With r2SCAN+D3(BJ)-ATM, we obtain for an ultrathin sheet of rhombohedral Se2 Zr1 (R-3m) (1L) an electron affinity of 5.12 eV. In experiments on Se2 Zr1 (P-3m1), the electron affinity is 5.02 eV ((001) face, photoemission threshold minus known band gap).
Calculations on an As_S center in 2H-NbS2 (sublattice concentration 1/16) with r2SCAN+D3(BJ) yield a lattice constant a of 3.362 Å, a lattice constant c of 11.66 Å, a mean distance from the doped site to its 3 nearest neighbours of 2.570 Å and a change in volume per atom of -0.676 %.
With r2SCAN+D3(BJ), we obtain for W substituting for Nb in PdNb2S6 (C2/m) (1 in 6) a density of states within about 0.4 eV of the Fermi level of 0.171 states/eV per atom.
Calculations on orthorhombic Co4 Ni1 Ru1(110) (Amm2) (t_film = 6.4 Å) with HSE06 (remark: doubtful: it includes the strain energy of another functional's geometry) yield a surface energy of 1.74 J/m2.
Calculations on tetragonal Ag1 Cs2 F4(100) (I4/mmm) (t_film = 11.1 Å) with optPBE-vdW yield a density of states within about 0.2 eV of the Fermi level of 0.421 states/eV per atom.
With DD-RSH-CAM, we obtain for a neutral v_Te center in monoclinic In1 Na1 Se1 Te1 (Cc) (32-atom simulation cell) a computed widest gap near the Fermi level of 2.766 eV and a computed gap between filled and empty levels of 2.766 eV.
With r²SCAN, we obtain for monoclinic Ni2 Pt2 W1(110) (C2/m) (t_film = 9.5 Å) a density of states within about 0.2 eV of the Fermi level of 0.801 states/eV per atom.
Calculations on orthorhombic Ag2 F5 Zn1(001) (Cmcm) (t_film = 15.9 Å) with HISS yield a density of states within about 0.2 eV of the Fermi level of 0.416 states/eV per atom.
With PBEsol, we obtain for rhombohedral Ca4 La1(11-20) (R-3m) (t_film = 7.6 Å) a computed band gap of 0.00 eV.
With r²SCAN, we obtain for the (001) surface of Ti2VC2 (C2/m) (16.6 Å film) a surface energy of 2.59 J/m2.
Calculations on the (11-20) surface of La2CoNiO6 (R-3) (5.4 Å film) with PBEsol yield a net magnetic moment of 0.33 μB/atom.
Calculations on a (100) thin film of Mn1 Ta2 W1 (~9 Å thick ({110} of the parent cubic lattice), outermost Mn replaced by Fe) with r²SCAN yield a work function of 4.70 eV.